First-principles data

With HSE06, we obtain for VLiC2O6 (space group R-3) a largest spin moment on one atom of 1.696 μB.

With HSE06, we obtain for CaMg6Pr (space group P-6m2) a net moment of 0.38 μB/atom.

With PET-OMat-S (machine-learned potential), we obtain for Hg3S2Te (space group Imm2) a volume of 30.1 Å³/atom.

Calculations on InLiGeS4 (space group I-4) with PET-OMAD-S+D3(BJ) (machine-learned potential) yield a lowest optical phonon at the zone centre (negative if imaginary) of 90.52 cm⁻¹.

Calculations on rutile SnO2 (space group P42/mnm) with HSE06 (remark: doubtful: two programs disagree under PBEsol) yield a computed smallest direct gap of 2.904 eV. As measured, it has a band gap of 3.5 eV (approximate).

With r2SCAN, we obtain for VFeIr2 (space group Pmmm) (remark: doubtful) a net moment of 0.70 μB/atom.

Calculations on Mg2Pb2SSe3 (space group P3m1) (at the lattice parameters of Pb2Cd2SSe3) with r2SCAN yield a hole mass (harmonic mean over directions) of 0.649 m_e.

Calculations on PbSi7C2 (space group Imm2) with AM05 (remark: doubtful: it includes the strain energy of another functional's geometry) yield an energy of formation of 0.28 eV/atom.

With PBEsol, we obtain for MoTaCr2C4 (space group Pmm2) (Pmm2 ordering, 44% unlike pairs) a density of states within about 0.4 eV of the Fermi level of 0.481 states/eV per atom.

With HSE06+D3(BJ), we obtain for SnCuO2 (space group C2/m) a computed band gap of 1.98 eV.

Calculations on V2Sc (space group P6/mmm) (ε_biax = +3% in the (0001) plane) with HSE06 yield a computed band gap of 0.00 eV.

With LDA, we obtain for TaCs2Cl4I2 (space group I4/mmm) a volume of 30.9 Å³/atom.

With rVV10, we obtain for C32H22CuN8O4S4 (space group P1) (under 4 GPa) a volume of 9.5 Å³/atom. In the lab, C32H22CuN8O4S4 (P1) at ambient pressure shows a volume of 11.68 Å³/atom (293 K, diffraction).

With HSE06, we obtain for fergusonite lutetium orthoniobate (-1% strain applied along the [010] axis) a computed smallest direct gap of 5.426 eV, a hole mass (harmonic mean over directions) of 1.690 m_e, an energy relative to the unstrained cell of 0.792 meV/atom and a uniaxial stress, positive in tension of -2.157 GPa.

With PET-MAD-S 1.6 (machine-learned potential), we obtain for Bi2Sc2Cs2S (space group I4/mmm) a volume of 35.6 Å³/atom.

Calculations on Sn3Si6C (space group Imm2) with PBEsol (remark: doubtful: the k-mesh, or the interpolation on it, may be too coarse) yield a density of states within about 0.2 eV of the Fermi level of 0.134 states/eV per atom.